Calculations on rock-salt BaO in Fm-3m with PET-OMAD-S (machine-learned potential) yield a volume per atom of 20.9 Å3/atom.
With GGA-PBEsol, we obtain for PdRb2I6 in Fm-3m (+3% uniaxial deformation along [111]) a volume per atom of 38.0 Å3/atom. Measurements on unstrained PdRb2I6 (Fm-3m) find a volume of 38.87 Å³/atom (diffraction).
Calculations on SiGe in P6_3/mmc (external pressure of 4.5 GPa) with GFN1-xTB (tight binding) yield a volume per atom of 17.9 Å3/atom.
With GGA-PBEsol, we obtain for Sn3Si7 in I-4m2 a volume per atom of 23.8 Å3/atom.
With PBE+D3, we obtain for 2H-SnS2 in P-3m1 (-2.4% biaxial strain in the (0001) plane) a volume per atom of 22.6 Å3/atom.
Calculations on L10 MnPd in P4/mmm with GGA-PBE (remark: not the ground state) yield a volume per atom of 15.2 Å3/atom. When it is measured, the volume is 14.84 Å³/atom (diffraction).
With GGA-PBE, we obtain for AlInO3 in R-3c a volume per atom of 10.4 Å3/atom.
With PET-OMat-S (machine-learned potential), we obtain for rutile-type FeF2 (-1% uniaxial deformation along [100]) a volume per atom of 12.8 Å3/atom. In the lab, unstrained FeF2 (P42/mnm) shows a volume of 12.17 Å³/atom (diffraction).
With GFN1-xTB (tight binding), we obtain for SnSi4C3Ge2 in P3m1 a volume per atom of 16.0 Å3/atom.
With DFT-LDA, we obtain for Ni4CoSi10 in R-3m (-0.75% uniaxial deformation along [0001]) a volume per atom of 12.6 Å3/atom.
Calculations on SnGeSi in P3m1 (-1% uniaxial deformation along [11-20]) with GGA-PBEsol yield a volume per atom of 25.4 Å3/atom.
With GGA-PBEsol, we obtain for CoFeSi4 in R-3m (-1.2% uniaxial deformation along [1-100]) a volume per atom of 12.7 Å3/atom.